LaGa$_{2}$ (P6/mmm, No. 191) by r2SCAN meta-GGA → magnetic moment per atom 0.0 Bohr magnetons per atom
Li2CaSiO4 (I-42m) by an estimate of Ce³⁺'s light (PBEsol ΔSCF and a learned potential's force constants, scaled to measurement) → est. Ce(III) 5d-to-4f transition energy in emission 3.22 eV
Al$_{4}$C$_{3}$ (aluminum carbide) (Fd-3m, No. 227) by r2SCAN, with faces that a learned potential relaxed and DFT didn't → E$_{form}$ of a 5 nm particle from MLFF-relaxed slabs not re-relaxed in DFT 0.010 eV per atom
CaRuZnH$_{6}$ (F-43m, No. 216) by DFT (PBEsol) → mean atomic volume 8 A^3/atom
4H-SiC crystal grown in hydrogen (10^−1 bar, 2200 °C, anion share 1) with Al incorporated at 10^18.3 cm⁻³ by r2SCAN (remark: hydrogen from H2 or its compound with the anion, whichever gives it the lower chemical potential; in holes, at the solubility limit) → log₁₀ of the upper limit on doping in cm⁻³ 20.65
CeIr$_{3}$ (Pm-3m, No. 221) by DFT (PBE) → computed bandgap 0.0 eV [measured: CeIr3 (R-3m): band gap = 0 eV (a metal, no gap)]
Cs2HfF6 (P-3m1) by r2SCAN+rVV10 → formation energy per atom -3.8 eV per atom
Li$_{2}$PtF$_{6}$ (lithium hexafluoroplatinate(IV)) (P312, No. 149) by r2SCAN meta-GGA → formation energy per atom -2.3 eV per atom
Ti4Ni2P5 (R-3m) by r2SCAN meta-GGA (remark: the magnetic order is undecided) → highest magnetic moment on any atom 0.28 μ_B, μ$_{0M}$ 0.05 T, magnitude of the spin polarization at the Fermi level 37 %, magnetic energy difference ΔE = E$_{other}$ − E$_{FM}$ (lowest-energy other order) 0.0 meV per magnetic atom
(100) brannerite-type zinc metavanadate surface (C2/m, No. 12) by r2SCAN+rVV10 → surface energy 0.9 J m⁻²
FeTiTe (F-43m), (110) surface, no spin by r2SCAN+rVV10 → surface energy 1.9 J m⁻²
K$_{2}$Ta$_{3}$Se$_{6}$ (P-62m, No. 189) by DFT (PBE) → formation energy per atom -1.0 eV per atom